DFT-HSE06 run on CuZnGe3P5 (P1, triclinic) finished: computed VBM–CBM gap = 1.34 eV
DFT-HSE06 run on cubic Tm2O3 (remark: 4f levels left out) finished: computed VBM–CBM gap = 5.63 eV; vs observed: band gap = 5.4 eV
DFT-r2SCAN run on ordered LuInTe1.6Se0.4 (R-3m, rhombohedral) finished: computed VBM–CBM gap = 0.30 eV
DFT-HSE06 run on HgZn2Sb3 (P2_1/c, monoclinic) finished: computed VBM–CBM gap = 0.59 eV
DD-r2SCANH with spin-orbit coupling run on BaMg2BiSb (P3m1) finished: computed VBM–CBM gap = 1.02 eV
G0W0 with spin-orbit coupling run on Sr2SnO4 (Cmce, orthorhombic) finished: computed VBM–CBM gap = 5.25 eV; vs observed: optical gap = 4.6 eV (roughly, at an unstated temperature, by optical absorption)
DFT-HSE06 run on Cu5ZnGe6O18 (P2/m, monoclinic) finished: computed VBM–CBM gap = 3.54 eV
DD-RSH-CAM with spin-orbit coupling run on RaTiO3 (R3m, rhombohedral) finished: computed VBM–CBM gap = 5.49 eV
DFT-r2SCAN run on Sr6ZrO8 (Fm-3m, cubic) finished: computed VBM–CBM gap = 4.33 eV
DFT-r2SCAN run on YMgGe (I4/mmm, tetragonal) finished: computed VBM–CBM gap = 0.00 eV
DFT-HSE06 run on Gd2Y2O4TeCl2 (I4/mmm, tetragonal) finished: computed VBM–CBM gap = 2.05 eV
r2SCAN+rVV10 run on Os2O2Br5 (Cmmm, orthorhombic) finished: computed VBM–CBM gap = 0.00 eV
G0W0 with spin-orbit coupling run on AgBiP2Se6 (R3) finished: computed VBM–CBM gap = 2.05 eV; vs observed: AgBiP2Se6 (R-3): band gap = 1.6 eV (an indirect gap, at 20 K, by optical transmission, on a thin flake)
r2SCAN+rVV10 run on Mg3Sb2 (P2_13, cubic) finished: computed VBM–CBM gap = 1.84 eV; vs observed: Mg3Sb2 (hexagonal, P-3m1): band gap = 0.82 eV
DD-r2SCANH with spin-orbit coupling run on Cs2AgTaTe4 (C2) finished: computed VBM–CBM gap = 2.34 eV
DFT-PBEsol run on Ga (Pnnm) finished: computed VBM–CBM gap = 0.00 eV; vs observed: Ga (Cmce): band gap = 0 eV (a metal, no gap)
DFT-HSE06 run on NaAl2TaN4 (R-3m) finished: computed VBM–CBM gap = 1.92 eV
PBE0 run on SrBrF5 (P-1) finished: computed VBM–CBM gap = 6.26 eV
DFT-r2SCAN run on Fe7Ru2Si9 (P-3m1, trigonal) finished: computed VBM–CBM gap = 0.00 eV
DFT-r2SCAN run on LiMgSi3As5 (Pna2_1, orthorhombic) finished: computed VBM–CBM gap = 1.61 eV
DFT-HSE06 run on Ga3Al3O8 (Cm) finished: computed VBM–CBM gap = 4.64 eV
DFT-r2SCAN run on SiB2S3 (R-3m, rhombohedral) finished: computed VBM–CBM gap = 0.00 eV
DFT-HSE06 run on AgBiTi2O6 (R3) finished: computed VBM–CBM gap = 3.49 eV
DFT-HSE06 run on ZnIn2SnAs4 (I-4, tetragonal) finished: computed VBM–CBM gap = 0.37 eV